As measured, unstrained Mn3Sn (P63/mmc) has an ordered moment of 3 μB (for Mn, by neutron diffraction).
Task: estimate the DFT (PBEsol) result for Mn3Sn [I4/mmm] (biaxially strained by +3.6% in the (001) plane, cell otherwise fixed).
Answer: density of electronic states g(E) within roughly 0.2 eV on either side of the Fermi level 0.628 states/eV per atom, ⟨v_F⟩ 2.518 10⁵ m/s, spin polarization P close to the Fermi level -64.84 %, maximum site-projected spin moment 3.319 Bohr magnetons, strain energy 32.48 meV/atom and mean in-plane normal stress in the tension-positive convention 9.976 GPa

Q: What does DFT (r2SCAN) give for Pb3SiS [P3m1] (at 2 gigapascals)?
A: The density of electronic states g(E) within roughly 0.2 eV on either side of the Fermi level is 0.394 states/eV per atom.

Task: estimate the WC result for Hf3Ti3C4 [P3m1] (at 16 gigapascals).
Answer: density of electronic states g(E) within roughly 0.2 eV on either side of the Fermi level 0.385 states/eV per atom

Task: estimate the optB88-vdW result for indium monoantimonide [P4/nmm] (lattice fixed to that of InBi) (remark: doubtful).
Answer: density of electronic states g(E) within roughly 0.2 eV on either side of the Fermi level 0.308 states/eV per atom and ⟨v_F⟩ 4.863 10⁵ m/s